When L10 FePd in P4/mmm is calculated with r2SCAN+rVV10, the density of states N(E) averaged over approximately EF ± 0.2 eV is 0.621 states/eV per atom, the Fermi velocity averaged over the Fermi surface is 5.255 10⁵ m/s, the spin polarization near EF is -59.83 % and the max. atomic spin moment ms is 3.237 μ_B. Measurements on it find an ordered moment of 3.01 μB (for Fe, extrapolated from room temperature to 0 K, by neutron diffraction).
When cubic perovskite CsHgF3 is calculated with PET-OMat-S (machine-learned potential), the V/N is 20.4 Å3/atom. In experiments on it, the volume is 19.09 Å³/atom (diffraction).
We ran PBE on Li9Ge4 in P63/mmc (+3.38% shear strain between [1-100] and [11-20]) and found that its average nearest-neighbor distance is 2.601 Å, its min. Ge–1NN distance is 2.418 Å and its distance from Ge to its farthest first-shell neighbor is 3.222 Å.
We ran PBE on K2FeCoSe4 in C2, No. 5 (ε_biax = +1.2% in the (001) plane) and found that its magnetic moment per atom is 0.13 μB per atom.
When ordered Ge1.5Si1.5N4 in Pm, No. 6 is calculated with WC, the hole effective mass (harmonic mean over directions) is 1.186 m0.
When ordered PtS0.5Se1.5 in Cm, No. 8 (ε_biax = -1.6% in the (100) plane) is calculated with LDA (remark: doubtful), the density of states N(E) averaged over approximately EF ± 0.2 eV is 0.204 states/eV per atom.
We ran PET-OMat-S (machine-learned potential) on Ti3CoPd2Ge3 in Amm2 (+1.5% shear strain between [010] and [001]) and found that its total energy per atom referenced to zero strain is 0.622 meV/atom and its shear stress is 0.917 GPa.
When LuNbZr2H6 in Amm2, No. 38 (at 1.5 GPa) is calculated with rVV10, the V/N is 10.7 Å3/atom.
We ran r2SCAN on InGa3Sb4 in P-4m2 (Pmm2 order) and found that its V/N is 30.4 Å3/atom.
We ran r2SCAN on ordered Sn0.25Ge0.75 in P-6m2, No. 187 (ε_biax = -1% in the (0001) plane) and found that its relative change in the (0001) interplanar spacing is 0.367 %.
We ran PET-OMat-S (machine-learned potential) on VW2Ge3Si3 in I4mm, No. 107 and found that its lowest Γ-point phonon frequency excluding acoustic modes (imaginary reported as negative) is 93.04 cm-1.
We ran MACE-MPA-0 (machine-learned potential) on Au6SbAsO8 in P23, No. 195 and found that its V/N is 15.5 Å3/atom.
We ran PBEsol on NiO in Fm-3m, No. 225 (remark: not the ground state) and found that its Fermi velocity averaged over the Fermi surface is 3.633 10⁵ m/s, its spin polarization near EF is -20.50 % and its max. atomic spin moment ms is 0.954 μ_B. In experiments on it, the ordered moment is 1.81 μB (single crystal, for Ni, spin moment gS, neutron diffraction).
We ran r2SCAN on ordered Sn0.5Si0.5O2 in P-421m, No. 113 and found that its Debye temperature derived from elastic moduli is 756.4 K.
We ran PET-OMAD-S (machine-learned potential) on Ge3C in P3m1, No. 156 and found that its heat of formation is 0.97 eV/atom.
When ordered SnGe1.5Si0.5N4 in Pm, No. 6 (ε_biax = +2% in the (001) plane, all other strains zero) is calculated with PET-MAD-S 1.6 (machine-learned potential), the total energy per atom referenced to zero strain is 11.38 meV/atom and the average in-plane normal stress (+ tensile, − compressive) is 6.665 GPa.
We ran GW (G0W0@PBE) on layered LiNbO2 (ε_biax = -1% in the (11-20) plane) and found that its computed minimum direct energy gap is 2.350 eV.
We ran MACE-MPA-0 (machine-learned potential) on Zr4Al2CO in P-31m and found that its bulk modulus is 123 GPa.
We ran RPBE on MoGeSi in I4mm and found that its V/N is 14.9 Å3/atom.
We ran PBEsol on a free-standing 2D crystal of WTe2 and found that its work function is 4.43 eV.
We ran PBE on Co in Fm-3m and found that its V/N is 10.9 Å3/atom. As measured, it has a volume of 11.13 Å³/atom (291 K, diffraction).
When In3GaN3As in Amm2 is calculated with PET-OMAD-S (machine-learned potential), the bulk modulus is 106 GPa.
When Ta3Nb2VN6 in Pm, No. 6 (ε_biax = -2% in the (100) plane) is calculated with PET-OMat-S (machine-learned potential), the V/N is 10.4 Å3/atom.
When MgCd2ZnS4 in P3m1 (+0.8% uniaxial strain along [11-20]) is calculated with mBJ, the me* is 0.32 m0.
When AlTaTe4 in P-6m2, No. 187 is calculated with LDA, the density of states N(E) averaged over approximately EF ± 0.4 eV is 0.674 states/eV per atom.
We ran LDA on WVSn2S8 in C2/m, No. 12 (uniaxial strain ε = -0.75% along [010]) and found that its density of states N(E) averaged over approximately EF ± 0.4 eV is 0.474 states/eV per atom.
We ran mBJ on Si2GeO6 in C222, No. 21 (ε_biax = -1% in the (010) plane) and found that its me* is 0.63 m0.
We ran r2SCAN on RuCrCN in P63mc, No. 186 (at 7.5 GPa) and found that its relative volume change is -2.492 %.
We ran PBE on cubic SrTiO3 in Pm-3m, No. 221 (at 3 GPa) (remark: doubtful) and found that its hole effective mass (harmonic mean over directions) is 1.138 m0.
When GaAl2N3 in P3m1 (+1% uniaxial strain along [0001]) is calculated with r2SCAN+D3(BJ) (remark: doubtful), the hole effective mass (harmonic mean over directions) is 0.580 m0.
When TiHfCN in Cm (+1.5% uniaxial strain along [010], other dimensions held) is calculated with PBEsol, the computed band gap Eg is 0.00 eV.
When SiO2 in P6222 is calculated with PBE+D3, the V/N is 13.9 Å3/atom. When it is measured, the volume is 13.23 Å³/atom (diffraction).